Experiment gives PbZrO3 (Pbam) a volume of 14.25 Å³/atom (300 K, diffraction). DFT (PBEsol) gives lead zirconate in P4mm a cell volume per atom of 14.4 Å³ per atom.
SevenNet-l3i5 (machine-learned potential) gives Ni9Al2Ge in P4/mmm ((100) plane strained biaxially by +1.5%) a cell volume per atom of 11.4 Å³ per atom.
DFT (PBE) gives PtNi7Si8 in Cm (uniaxially strained by +1.5% along [010]) a cell volume per atom of 12.7 Å³ per atom.
PET-MAD-S 1.6 (machine-learned potential) predicts that MgCuH3F in Amm2 has a cell volume per atom of 9.5 Å³ per atom.
rigid-ion Morse (force field) predicts that Zr3TiO8 in Pmm2 has a cell volume per atom of 11.3 Å³ per atom.
DFT (PBEsol) predicts that Cs2PbSe3 in C2/m (at a pressure of 6 GPa) has a cell volume per atom of 30.4 Å³ per atom.
SevenNet-l3i5+D3(BJ) (machine-learned potential) gives ZnSnO2 in P4mm (at a pressure of 2 GPa) a cell volume per atom of 15.2 Å³ per atom.
MACE-MPA-0 (machine-learned potential) predicts that Al4HfGeSi2O14 in Cm has a cell volume per atom of 11.1 Å³ per atom.
r2SCAN meta-GGA gives Cu2InAlO4 in P-3m1 a cell volume per atom of 11.8 Å³ per atom.
Measurements on unstrained NaOH (P21/m) find a volume of 10.98 Å³/atom (diffraction). DFT (PBE) predicts that monoclinic sodium hydroxide (uniaxially strained by -1% along [100]) has a cell volume per atom of 11.2 Å³ per atom.
RPBE predicts that VW2 in Fmmm has a cell volume per atom of 15.5 Å³ per atom.
rev-vdW-DF2 predicts that P2SiWO8 in Pm has a cell volume per atom of 12.5 Å³ per atom.